First-principles data

Zr2Ag in No. 139 (biaxial ε_∥ = -0.75%, (001) plane) was studied in DFT (PBEsol), where its electrical resistivity at 300 K equals 27.0 μΩ-cm.
Ru2RhAl3 in No. 164 was studied in DFT (PBEsol), where its Hill-averaged shear modulus G_H equals 122.2 GPa, its polycrystalline Young's modulus (Hill) equals 309.0 GPa, its max. Γ phonon freq. (computed cell) equals 341.3 cm-1, its mixing enthalpy with respect to Pm-3m RuAl and Pm-3m RhAl equals -26.56 meV/atom, its Hill-averaged Poisson ratio equals 0.264 and its polycrystalline P-wave velocity equals 6.847 km s⁻¹.
Within HSE06@PBE, chalcopyrite AgGaTe2 is found to have a calculated smallest valence-to-conduction band gap at the same k-point of 1.112 eV. When AgGaTe2 (I-42d) is measured, the band gap is 1.32 eV.
Hf2TaC2N in P3m1 was studied in DFT (PBEsol), where its electrical resistivity at 300 K equals 28.9 μΩ-cm.
rutile SnO2 in No. 136 (biaxial ε_∥ = -1%, (001) plane) was studied in DFT (PBEsol), where its (001) out-of-plane strain equals 0.737 %.
Within DFT (PBEsol), SnPb3Te4 in No. 221 is found to have a crystal density of 7.905 g/cc, an average nearest-neighbor distance of 3.202 Å, a lattice parameter along the a axis of 6.405 Å, a mean nearest-neighbour (NN) distance of lead for a coordination number of 6 of 3.202 Å and a mean nearest-neighbour (NN) distance of tin for a coordination number of 6 of 3.202 Å.
Within DFT-LDA, wurtzite ZnS in No. 186 (remark: without LO-TO splitting) is found to have a highest phonon wavenumber at q = 0 (without LO–TO splitting) of 349 cm-1. In the lab, ZnS (F-43m) shows a highest zone-centre phonon of 276.9 cm⁻¹ (inelastic neutron scattering at room temperature).
Within PBE+SOC, Ti2InC MAX phase (under 10 GPa pressure) is found to have a density of states within about 0.2 eV of the Fermi energy of 0.298 states/eV per atom.